{"compound": "NiCu2", "space_group": "C2/m", "system": "(100)-oriented surface, 11.4 Å slab", "method": "EAM (force field)", "γ_surf [J/m²]": 2.59}
{"compound": "6R-tantalum(IV) sulfide", "system": "two-dimensional crystal, number of layers: 1", "method": "PBE+D3(BJ)", "workfunction [eV]": 5.91, "expt.": "TaS2 (P63/mmc): work function 5.6 eV"}
{"compound": "SrCdZnAs2", "space_group": "P3m1", "system": "neutral As-on-Cd antisite, vs. pure elements, 45 atoms/cell", "method": "PBE+D3", "remark": "doubtful: it includes the strain energy of another functional's geometry", "E_form [eV]": 1.54}
{"compound": "beta-LiAsSe2", "system": "(010)-oriented surface, 8.1 Å slab", "method": "DFT-PBE", "remark": "doubtful: it includes the strain energy of another functional's geometry", "γ_surf [J/m²]": 0.20}